DFT results

MgGeAs2 (magnesium germanium arsenide) (I-42d), In on the Mg site / a hydrogen-like model (on r2SCAN's band mass) (remark: a hydrogen-like estimate) / defect donor level below the conduction band edge 0.01 eV / deepest defect energy level (above the VBM or below the CBM, whichever is closer) 0.01 eV
Al4CO4 (aluminum tetraoxycarbide) (Cmc21) / r2SCAN+rVV10 / E_f -2.54 eV per atom [experiment: formation enthalpy -2303 kJ/mol, or -2.652 eV/atom (powder, 298.15 K, vapour pressure measurements)]
YFeAl5 (P4/mmm) / DFT (r2SCAN) / E_f -0.35 eV per atom
Gd2Ru2O7 (gadolinium ruthenate) (Fd-3m), Cl in an interstitial position / DFT (r2SCAN) / total magnetic moment of the cell with one extra Cl atom relative to the pristine cell 1 μ_B
BiAsO4 (bismuth arsenate) (C2/c) / DFT (r2SCAN) / mean atomic volume 13.8 A^3/atom [experiment: BiAsO4 (P21/c): volume 13.35 Å³/atom (diffraction)]
LiLa2Se3 (P-3m1) / r2SCAN+rVV10 / total magnetic moment per atom 0.00 Bohr magnetons per atom
MgAl2O4 (magnesium aluminate) (Imma) / DFT (r2SCAN) / mean atomic volume 9.4 A^3/atom [experiment: MgAl2O4 (Fd-3m): volume 9.42 Å³/atom (diffraction)]
Na2SrMnV2O8 (P21/c), Ga in an interstitial position / r2SCAN+U / lattice volume expansion due to a single gallium interstitial 14.1 Å³ / total magnetic moment of the cell with one extra Ga atom relative to the pristine cell 1 μ_B
WSb2O6 (P-1) / DFT (r2SCAN) / total magnetic moment per atom 0.00 Bohr magnetons per atom
ferberite (iron tungstate) (P2/c) / r2SCAN+rVV10 / mean atomic volume 10.9 A^3/atom [experiment: volume 11.13 Å³/atom (diffraction)]
CrAsO4 (chromium arsenate) (I41md) / r2SCAN+U / crystallographic density Dx 5.51 g cm⁻³ / energy relative to competing phases 26 meV/atom
MnTe8S6O29(SO3) (P1) / DFT (r2SCAN) / incompressibility 22 GPa
Tl2SeS (Fmmm) / G0W0 from r2SCAN, before the exciton / theoretical QP gap Eg (G₀W₀, no e–h interaction) 0.94 eV
Pd3Bi2Se2(001) surface (C2/m) / the study of adsorption in HSE06+D4 (starting from r2SCAN's structures) / adsorption energy E_ads of OH calculated using HSE06 with the D4 dispersion correction 0.47 eV / O adsorption energy (HSE06+D4) 1.96 eV / HSE06+D4 adsorption energy difference ΔE_O* − ΔE_OH* 1.49 eV
KAu4Sn6 (Fddd) / DFT (r2SCAN) / mean atomic volume 24.7 A^3/atom [experiment: volume 23.98 Å³/atom (293 K, diffraction)]
Ca3In2Ge3O12(211) surface (Ia-3d) / DFT (r2SCAN) (remark: may be polar) / surface formation energy 1.79 J/m²
Th2NiRu (Fm-3m) / DFT (r2SCAN) / theoretical E_gap 0.00 eV
BiInO2(01-15) surface (R-3m) / r2SCAN+rVV10 / surface formation energy 0.93 J/m²
Gd3AsS2 (P-3m1) / r2SCAN+rVV10 / elastic shear modulus 57 GPa / Young modulus 142 GPa
BaAuO2 (C2/m) / DFT (r2SCAN) (remark: no self-trapped carrier was found) / hole self-trapping energy 0.00 eV
BaIr3Ga2 (P6/mmm) / DFT (r2SCAN) / incompressibility 155 GPa
CuHg2AlS4 (I-4) / DFT (r2SCAN) / mean atomic volume 21.8 A^3/atom
Na2VF5 (P21/c), (001) surface / r2SCAN+rVV10 / semilocal EA 2.76 eV / ionization energy (IE) calculated with a semilocal XC functional 4.02 eV
InGa3N4 (Cm) / r2SCAN+rVV10 / mean atomic volume 12.3 A^3/atom
Ac3InSe6 (Cmc21) / TASK / theoretical E_gap 2.94 eV
PbTi2O6 (C2/m) / r2SCAN+rVV10 / elastic shear modulus 67 GPa / Young modulus 176 GPa
Nb3S2 (I4/mmm) / DFT (r2SCAN) / total magnetic moment per atom 0.00 Bohr magnetons per atom
Pb4ZnTiNb2O12 (Pm) / DFT (r2SCAN) / crystallographic density Dx 8.09 g cm⁻³ / energy relative to competing phases 32 meV/atom / cohesive energy (E_coh) 5.41 eV per atom
Fe3Ni2 (I4/mmm), (105) surface / DFT (r2SCAN) / work function Φ 4.86 eV
FeB2O4 (Pbcn) / DFT (r2SCAN) / E_f -2.15 eV per atom
Mg4TeSe2S (P-4m2) / a hybrid's calculation of manganese's light (HSE06 ΔSCF on r2SCAN+U's structure, scaled to measurement) / emission energy Eem of Mn²⁺ 2.183 eV
Ba4CaSn11O16(101) surface (Pm) / DFT (r2SCAN) / surface formation energy 0.45 J/m²